First-principles data

According to GGA-PBEsol, GaMo$_{2}$C (P$\bar{6}$m2) has an average volume per atom of 12.8 Å³/atom. At the HSEsol level, B$_{7}$N$_{4}$P$_{3}$ (I$\bar{4}$m2) shows a calculated band-gap energy of 1.54 eV. According to HSE06 hybrid DFT, BeZn2Se2Te (P3m1) (remark: doubtful: it includes the strain energy of another functional's geometry) has a formation energy from the elements of -0.76 eV atom⁻¹. According to rev-vdW-DF2, AlLa$_{2}$Si (Pmc2$_{1}$) has a formation energy from the elements of -0.60 eV atom⁻¹. At the EV93 level, kawazulite (Bi$_{2}$Te$_{2}$Se) (uniaxial strain ε = +3% along [1$\bar{1}$00]) shows a calculated band-gap energy of 0.44 eV. In experiments on Bi2Te2Se (R-3m), the band gap is 0.3 eV (n-type). According to r2SCAN meta-GGA, TeO$_{3}$ (tellurium trioxide) (R$\bar{3}$c) (uniaxial strain ε = -0.8% along [0001]) has an energy relative to the unstrained structure of 0.506 meV per atom and a σ (uniaxial, tension positive) of -1.715 GPa. At the r2SCAN meta-GGA level, PdRuLa$_{2}$ (Fm$\bar{3}$m) shows an average volume per atom of 23.4 Å³/atom. At the GGA-PBEsol level, TiNbVBi (I4/mmm) (-1% biaxial strain in the (100) plane) (remark: without LO-TO splitting) shows a highest phonon wavenumber at q = 0 (without LO–TO splitting) of 259 1/cm. According to r2SCAN meta-GGA, Hf$_{2}$BSe (P6$_{3}$/mmc) (at the lattice parameters of Hf$_{2}$CSe) has a ρ(300 K) of 23.1 μΩ cm. According to r2SCAN meta-GGA, Al$_{4}$Cu$_{2}$Rh (I4/mmm) has a unit-cell edge length a of 5.812 Å, a c of 5.988 Å, a ρ of 5.549 g/cm³ and a mean nearest-neighbor separation of 2.542 Å. According to GGA-PBEsol, AlCdAgTe$_{3}$ (Cm) has a lowest optical-branch frequency at the BZ center (negative for an imaginary mode) of 29.07 1/cm. According to GGA-PBEsol, Au$_{4}$Pt (I4/m) (remark: without LO-TO splitting) has a highest phonon wavenumber at q = 0 (without LO–TO splitting) of 145 1/cm. According to HSE06 hybrid DFT, HgBaF$_{4}$ (P4/mmm) has a calculated band-gap energy of 4.14 eV. According to HSE06 hybrid DFT, HfAgYS$_{4}$ (Imma) has a calculated band-gap energy of 1.65 eV. According to r2SCAN meta-GGA, ordered In$_{0.4}$Al$_{0.6}$P (I$\bar{4}$m2) has a directionally averaged hole effective mass (harmonic mean) of 0.304 m₀. At the GGA-PBEsol level, GaGe$_{3}$C$_{3}$N (Pm) shows a static dielectric constant of 11.2. According to optB88-vdW, L10 PdCo has a lowest optical-branch frequency at the BZ center (negative for an imaginary mode) of 156.9 1/cm. At the r2SCAN meta-GGA level, K2AgIrCl6 (P-3m1) (+1% uniaxial strain along [1-100]) shows an average volume per atom of 28.0 Å³/atom. According to SevenNet-l3i5 (machine-learned potential), ZrLa$_{2}$SrO$_{6}$ (R3) has a Voigt–Reuss–Hill shear modulus of 43.66 GPa, an E$_{Hill}$ of 114.5 GPa, a C$_{11}$ of 198.0 GPa, a C$_{12}$ of 105.0 GPa, a C$_{13}$ of 61.78 GPa and a C$_{33}$ of 115.4 GPa. At the GGA-PBEsol level, BiHgLiF$_{6}$ (P3) (ε = +1% along [0001], all other strain components zero) shows a calculated band-gap energy of 3.05 eV. According to r2SCAN meta-GGA, Rb2Ag2SeTe (P-6m2) (remark: doubtful: the gap is so narrow that the bands may be inverted) has an average electron effective mass of 0.10 m₀. At the GGA-PBEsol level, HgPb$_{6}$S$_{6}$Se (R3m) shows an average electron effective mass of 0.20 m₀. At the HSE06 hybrid DFT level, ordered GaP$_{0.6}$As$_{0.4}$ (R3m) (at the lattice parameters of In$_{5}$P$_{3}$As$_{2}$) shows a calculated direct gap E$_{g}$,dir of 0.165 eV. When GaP0.6As0.4 (alloy, F-43m) is measured, the smallest direct gap is 2.16 eV (polycrystal, 1e+17 carriers per cm³, 300 K, electroreflectance). According to r2SCAN meta-GGA, ZrAl$_{3}$ (zirconium trialuminide) (Pm$\bar{3}$m) (at a pressure of 12 GPa) (remark: without LO-TO splitting) has a highest phonon wavenumber at q = 0 (without LO–TO splitting) of 386 1/cm. At the GGA-PBEsol level, Al$_{2}$CuPtTi$_{2}$ (P$\bar{6}$m2) shows a lowest optical-branch frequency at the BZ center (negative for an imaginary mode) of 81.18 1/cm. According to GGA-PBEsol, AuZn (Pmma) has an average volume per atom of 15.3 Å³/atom. Experimentally, AuZn (Pm-3m) has a volume of 15.48 Å³/atom (diffraction). According to HSE06 hybrid DFT, TaAgSe$_{3}$ (Cmcm) (at the lattice parameters of AgTaS$_{3}$) has a calculated band-gap energy of 0.00 eV. At the r2SCAN meta-GGA level, SnO$_{2}$ (stannic oxide) (I$\bar{4}$) shows a lowest optical-branch frequency at the BZ center (negative for an imaginary mode) of 32.25 1/cm. According to rVV10, Li$_{2}$PtO$_{3}$ (lithium platinate) (C2/m) (uniaxial strain ε = +0.75% along [100]) has a calculated band-gap energy of 2.02 eV. As measured, unstrained Li2PtO3 (C2/m) has a band gap of 2.3 eV (UV-visible reflectance). According to r2SCAN meta-GGA, SnPb$_{2}$MgS$_{4}$ (P2/m) (uniaxial strain ε = +2.4% along [100]) has a largest Mg–ligand distance in the first coordination shell of 2.761 Å and a mean strain normal to the load axis of -0.691 %. At the optB88-vdW level, Zr$_{2}$HfLuN (P4/mmm) shows a DOS near E$_{F}$ (about ±0.2 eV) of 0.942 states/eV per atom. According to MS1, Bi$_{2}$AsP$_{5}$S$_{12}$ (Pm) (remark: doubtful: it includes the strain energy of another functional's geometry) has an energy of mixing ΔE$_{mix}$ (reference states: BiAs$_{3}$S$_{6}$ and BiP$_{3}$S$_{6}$, both in space group P21/m) of -2.964 meV per atom.